Simulation summary

compound; symmetry; case; functional; remark; result; expt.
GeBiSbSe4; R3m; -; r2SCAN+rVV10; doubtful: it includes the strain energy of another functional's geometry; formation energy from the elements -0.28 eV per atom; -
Ca1 Fe1 O7 P2; P-1, No. 2; neutral missing oxygen atom (v_{O}) (site 7 of 7), 44-site supercell; PBEsol; -; "mean outward relaxation of the nearest neighbours around the defect -0.126 Å; max. displacement of host atoms 0.138 Å"; -
B20 NiSi; P213, No. 198; neutral interstitial nitrogen atom (N_{i}), supercell size: 32 atoms, chemical potential limit: Ni-rich; PBE; doubtful: it includes the strain energy of another functional's geometry; defect formation enthalpy ΔHf 2.03 eV; -
Fe3CoNi3; Imm2; (100) surface, 6.2 Å film; PBEsol; -; total magnetic moment per atom 1.70 μB/atom; -
NaCl-type NaI; -; -; vdW-DF-cx; -; cell volume per atom 33.8 A^3/atom; volume = 33.90 Å³/atom (diffraction)
PbFCl-type SrFBr(100); -; 6.3 Å thin film; HSE06@PBE; -; EA 1.41 eV; -
InGa3N4; P3m1; -; PBEsol; -; average electron effective mass 0.11 m0; -
Hf1 Se1 Te1; P3m1, No. 156; ultrathin sheet, 3L; LDA; doubtful; workfunction 5.16 eV; -
As1 Ge1 Se1; -; neutral missing arsenic atom (v_{As}) in a sheet, 24-atom simulation cell, with respect to the elemental phases; PBEsol; -; defect formation enthalpy ΔHf 1.55 eV; -
Al2 As1 Ga1 In1 P3; Cm, No. 8; aluminum-site zinc (Zn_{Al}) (next to 2 As and 2 P), substituted fraction x = 1/12; PBE+D4; -; "calculated largest energy gap near the Fermi level 1.162 eV; calculated occupied-unoccupied gap 0.000 eV"; -
Mo1 S4 V1; P-1, No. 2; -; HSE03; -; calculated energy band gap 0.00 eV; -
Hf3 La4 O14 Ti1; R-3m, No. 166; -; PW91; -; average electron effective mass 2.27 m0; -